{"formula": "Mo3Mg2O8", "sg": "P63mc, #186", "xc": "r2SCANh", "calculated smallest valence-to-conduction band separation at the same k-point [eV]": 2.78, "calculated Eg^SOC [eV]": 2.78, "ρ_calc [g cm⁻³]": 5.47}
{"formula": "Ag23PbHgO32P7", "sg": "P1, #1", "xc": "r2SCANh", "energy above the lowest-energy combination of other phases [meV atom⁻¹]": 29}
{"formula": "La5Ir2O12", "sg": "C2/m", "case": "neutral O vacancy, O-rich", "xc": "DFT-r2SCAN", "energy of formation [eV]": 3.1}
{"formula": "TiHg2Te4", "sg": "I-4, #82", "case": "(001) surface", "xc": "r2SCAN+rVV10", "surface energy per unit area [J/m^2]": 0.2}
{"formula": "BaCo2As2O8", "sg": "R-3, #148", "case": "point defect Vac_O^×, oxygen-rich environment", "xc": "DFT-r2SCAN", "energy of formation [eV]": 2.3}
{"formula": "SnAl2F8", "sg": "P2/c, #13", "xc": "DFT-r2SCAN", "B0 [GPa]": 41}
{"formula": "AlFeN2", "sg": "I-42d, #122", "xc": "DFT-r2SCAN", "B0 [GPa]": 192}
{"formula": "Al2FeWSi2", "sg": "Pmma, #51", "xc": "DFT-r2SCAN", "formation energy per atom [eV atom⁻¹]": -0.2}
{"formula": "MoO3", "sg": "Pc, #7", "xc": "r2SCAN+U", "calculated smallest valence-to-conduction band separation at the same k-point [eV]": 2.59, "experiment": "MoO3 (orthorhombic alpha-MoO3, Pnma): smallest direct gap 3.2 eV (nanostructure, diffuse reflectance spectroscopy)"}
{"formula": "RhLaSi3", "sg": "I4mm, #107", "xc": "DFT-r2SCAN", "formation energy per atom [eV atom⁻¹]": -0.9}
{"formula": "MoCu2Te4", "sg": "I-42m, #121", "case": "temperature: 300", "xc": "r2SCAN+rVV10", "lattice thermal conductivity along the c axis at 300 K (BTE, r2SCAN) [W/(m·K)]": 1.32}
{"formula": "Si31C33", "sg": "P-43m, #215", "case": "ion: Cu, by: interstitial, directions: 1", "xc": "HSE06 (on a learned potential's structures, which DFT didn't relax again where its forces were small, with any size correction from that potential's own relaxations, and in HSE06's lattice)", "remark": "here with no correction for the supercell's size", "HSE06 diffusion barrier for interstitial copper along the most favourable path [eV]": 2.04}